Simulation summary

CaCl₂F₈ (space group P4/nbm) by r²SCAN -> enthalpy of formation -1.6 eV atom⁻¹
SrP (space group Immm), gap: own, wavelength: 589, thickness: 500 by r²SCAN -> theoretical blueshift of the optical absorption onset from the electronic band gap 0.68 eV, theoretical Kane parameter E_p for the transition across the lowest direct bandgap 0.00 eV, spread of the absorption onset energy E_onset between polarisations 0.91 eV, abs. coeff. (589 nm) 9.13 per μm, theoretical maximum solar cell efficiency for a film 500 nm thick 7.9 %, refractive index at 589 nm 2.95
NbRhGe (space group Pnma) by r²SCAN -> enthalpy of formation -0.7 eV atom⁻¹
gamma-PdCl2 (space group P21/c), temperature: 300, bands: hse06, carriers: holes, doping: 19 by strained cells' levels (r2SCAN, without spin-orbit coupling) -> hole deformation potential 1.1 eV
LuCuTeSe (space group P3m1) by r²SCAN -> ε_inf 10.14, frequency of the lowest Γ-point optical mode 70 cm^-1, frequency of the highest phonon mode 192 cm^-1
L12 FeNi₃ by PBE -> minimum directional plasma frequency 5.96 eV, largest principal value of the plasma frequency tensor 5.96 eV, root-mean-square Fermi speed ⟨v_F²⟩^(1/2) 4.22 10⁵ m/s, bulk resistivity times mean free path, ρ_0λ 8.3 10⁻¹⁶ Ω m², best-axis ρλ product 8.3 10⁻¹⁶ Ω m², ρλ figure of merit along the least favorable axis 8.3 10⁻¹⁶ Ω m²
CaSnAs (space group P4/nmm) by r²SCAN -> net magnetic moment μ 0.0 μB per atom
CdI₂ (space group R-3m) by HSE06 -> theoretical E_g^dir 3.42 eV; vs measured: CdI2 (P63mc): smallest direct gap = 3.8 eV (at an unstated temperature, by optical reflectivity, on a single crystal)
β-Li₃PO₄ by r2SCAN+rVV10 -> frequency of the lowest Γ-point optical mode 164 cm^-1, highest Γ-point phonon frequency including LO–TO splitting 1141 cm^-1
CsBrF₆ (space group R-3) by r²SCAN -> theoretical electronic band gap 4.3 eV
Mg3Pt3Ge2Bi (space group I-4m2) by r²SCAN -> fraction of incident solar radiation absorbed by a flat surface 31 %, plasmonic figure of merit −ε′/ε″ at 633 nm 1.72, spectral reflectance at 633 nm 76 %, visible light transmittance of a film 10 nm thick 58 %
La₆Ge₂I₅Br₂ (space group C2/m) by r2SCAN+rVV10 -> crystal density 5.32 g/cm³, formation energy with respect to competing phases 25 meV atom⁻¹, cohesive energy per atom 4.52 eV atom⁻¹, DOS(E_F) 0.35 per eV per atom
Cs₂PbI₆ (space group Fm-3m) by r2SCAN+rVV10 -> enthalpy of formation -1.0 eV atom⁻¹
CsSiCl₃ (space group R3m) by r2SCAN+rVV10 -> enthalpy of formation -1.5 eV atom⁻¹
Heusler YPd₂Pb by r²SCAN -> enthalpy of formation -0.7 eV atom⁻¹
NiCuSb₂ (space group P-3m1) by r²SCAN -> V/N 18 Å3/atom; vs measured: volume = 18.26 Å³/atom (diffraction)
HfAuAl (space group Pnma) by r²SCAN -> enthalpy of formation -0.6 eV atom⁻¹
KLi₂(CO₃)F (space group P6₃22) by HSE06+D3 -> theoretical E_g^dir 7.02 eV, crystal density 2.25 g/cm³, formation energy with respect to competing phases 7 meV atom⁻¹
Sc₂O₂S (space group P6₃/mmc) by r²SCAN -> crystal density 3.78 g/cm³, formation energy with respect to competing phases -34 meV atom⁻¹, cohesive energy per atom 6.68 eV atom⁻¹
K2Ti6O13 (space group C2/m) by HSE06 -> enthalpy of formation -3.0 eV atom⁻¹
BaRh₂P₂ (space group I4/mmm) by PBEsol -> e-ph-limited resistivity at 300 K, minimised over current direction 29.98 uOhm cm, ρ_max/ρ_min over crystal directions 1.23, electron-phonon resistivity at 77 K in the Ziman approximation 4.78 uOhm cm, temperature coefficient of resistivity (TCR) due to electron-phonon scattering at 300 K 0.37 % per K, Drude relaxation time at 300 K 8.3 fs, unscreened plasma energy ħω_p calculated with the PBEsol functional 4.30 eV
TiFeSb (space group F-43m) by PBE -> crystal density 7.06 g/cm³, formation energy with respect to competing phases -16 meV atom⁻¹, cohesive energy per atom 4.66 eV atom⁻¹, DOS(E_F) 0.83 per eV per atom
Ti₂MoSn (space group Fm-3m) by r²SCAN -> V/N 17 Å3/atom
CaNiOsSi₂ (space group I-4m2) by r2SCAN+rVV10, from the optical spectrum -> ω_p,intra 4.27 eV